Calculated properties

compound & space group & system & theory & remark & result & experiment \\
\hline
Li4Sr4As3P & Pm, no. 6 & at p = 3 GPa & GGA-PBEsol & - & harmonic average of the effective mass of holes over crystal directions 0.318 m_e & - \\
Sn3SiC & Ima2 & - & PET-OMAD-S (machine-learned potential) & - & atomic volume 20.2 A^3/atom & - \\
C7H8N4Te & P21 & - & HSE06+D3 & doubtful: the k-points may have missed a band edge, or a crossing of bands & electron effective mass 5.08 m_e & - \\
YScGe & I4/mmm, no. 139 & - & BEEF-vdW & - & electronic density of states near the Fermi level (within about 0.2 eV) 1.265 states/eV per atom & - \\
La4Pt2Pd2As3P & C2 & - & r²SCAN & - & minimum first-shell coordination distance d_min of As 2.527 Å; maximum distance from As to its first-shell neighbors 2.555 Å & - \\
C2H8BrN & C2/m, no. 12 & in the unit cell of C2H8IN & N12 & - & electron effective mass 0.90 m_e & - \\
In4SiS4 & Cc, no. 9 & -2% uniaxial deformation along [010] & GGA-PBEsol & - & harmonic average of the effective mass of holes over crystal directions 0.308 m_e; elastic strain energy 0.721 meV atom⁻¹; uniaxial stress σ (positive in tension) -0.377 GPa & - \\
LiO2 & Pnnm & - & HSEsol & - & electronic density of states near the Fermi level (within about 0.2 eV) 0.113 states/eV per atom & - \\
CdIr2Ga2 & P4/mbm, no. 127 & in the unit cell of MgIr2Ga2 & WC & - & electronic density of states near the Fermi level (within about 0.2 eV) 0.256 states/eV per atom & - \\
rhombohedral Al4C3 & - & - & HSE & - & theoretical bandgap energy 2.18 eV & band gap 2.0 eV (approximate value) \\
Ga7AlP4Bi4 & R3m & - & SevenNet-l3i5 (machine-learned potential) & - & atomic volume 26.3 A^3/atom & - \\
delafossite ScCuO2 & R-3m & - & r²SCAN & - & theoretical minimum direct band gap 2.513 eV & optical gap 3.88 eV (3-layer polytype, powder, UV-vis absorption spectra) \\
Sr6In2O & Fm-3m & - & MACE-MPA-0 (machine-learned potential) & - & ΔEf -0.81 eV per atom & - \\
MnFeRhGe & F-43m & -2.4% biaxial strain in the (111) plane & HSE & doubtful: the cells may be in different spin or electronic states, so their differences needn't come from the stated change & magnetization M 1.56 μB/atom & - \\
LiTlTiF6 & P312, no. 149 & +1.5% biaxial strain parallel to (0001) & HSE & - & lattice strain perpendicular to the (0001) planes -1.051 % & - \\
La2Zr2O7 & P21, no. 4 & - & DD-RSH-CAM+SOC & - & theoretical minimum direct band gap 6.716 eV & - \\